DFT results

formula; space group; case; experiment; functional; remark; highest Γ-point phonon frequency [cm-1]
ordered Mg0.75Hg0.25F2; C2/m; -; -; WC; without LO-TO splitting; 509
ScCu2; P6/mmm; at 3 GPa; -; vdW-DF-cx; without LO-TO splitting; 261
FeSi-type CoSi; -; -0.5% (001) biaxial strain; unstrained CoSi (P213): highest zone-centre phonon 420 cm⁻¹ (single crystal, infrared reflectivity); PET-OMAD-S (machine-learned potential); without LO-TO splitting; 440
ordered In0.5Ga0.5N; P3m1; -4.5% [1-100] uniaxial strain; -; r²SCAN; without LO-TO splitting; 674